rhombohedral barium bismuthate, -3% [0001] uniaxial strain, lateral dimensions fixed by r2SCAN+D4 -> computed minimum direct band gap 1.542 eV
FeRu4In5 in P4/mmm, at 7.5 GPa by GGA-PBEsol -> electronic density of states near the Fermi level (within about 0.2 eV) 1.090 states/eV per atom, spin polarization ratio near the Fermi energy -26.78 %, maximum atom-resolved spin moment 1.988 μ_B
HgGaSbSe in R3m, no. 160, keeping the HgGaSbTe lattice by SevenNet-l3i5 (machine-learned potential) -> bulk modulus B_0 25 GPa
Fe-Pt compound Fe2Pt7 in P-31m, no. 162 by OFR2 (remark: doubtful: it includes the strain energy of another functional's geometry) -> formation enthalpy -0.1 eV atom⁻¹
Nb-Al compound NbAl2 in P6422, no. 181 by optB86b-vdW -> electronic density of states near the Fermi level (within about 0.2 eV) 0.808 states/eV per atom
Sc3Ni2Si4 (scandium nickel silicide) in C2/m, no. 12 by r²SCAN -> crystallographic density D_x 4.343 g/cm3, mean NN distance 2.437 Å, a 9.909 Å, unit-cell parameter b 3.904 Å, lattice constant c 7.524 Å, β angle of the conventional unit cell 106.7 deg
ordered Mg0.2Zn0.4Hg0.4Te in Imm2, no. 44 by PET-OMat-S (machine-learned potential) -> lowest zone-center optical phonon frequency (negative if imaginary) 23.14 cm^-1
Gd2S3-type scandium oxide in Pnma, no. 62 by r²SCAN -> mean atomic volume 10 Å^3/atom; vs expt.: Sc2O3 (Ia-3): volume 11.80 Å³/atom (diffraction)
XeC2O4F2 in C2/m, no. 12 by rVV10 (remark: without LO-TO splitting) -> top zone-centre optical mode 2280 cm^-1
Pd-Au-Cu compound PdAu5Cu4 in Cmmm, no. 65 by vdW-DF3-opt2 -> electronic density of states near the Fermi level (within about 0.2 eV) 0.280 states/eV per atom
MgCd2HgS4 in P3m1 by r²SCAN -> mean atomic volume 25 Å^3/atom
Ba-Ca-Cd compound BaCa2Cd in Cmcm, no. 63 by GGA-PBEsol (remark: without LO-TO splitting) -> top zone-centre optical mode 161 cm^-1
SmIr3B (samarium iridium boride) in Pm-3m, no. 221, -1.5% (001) biaxial strain by r²SCAN (remark: doubtful: the cells may be in different spin or electronic states, so their differences needn't come from the stated change) -> net spin moment 1.0 μB/atom
ε1-copper germanide by AM05 -> formation enthalpy 0.0 eV atom⁻¹
InScSe2 in P4/mmm by PET-OMat-S (machine-learned potential) -> Hill shear modulus 19.89 GPa, E_Hill 53.41 GPa, elastic constant C11 79.50 GPa, elastic constant C12 53.66 GPa, elastic constant C13 32.04 GPa, elastic constant C33 115.1 GPa
ordered Fe3Ga0.5In0.5 in P4/mmm, no. 123 by PET-OMat-S (machine-learned potential) -> formation enthalpy 0.0 eV atom⁻¹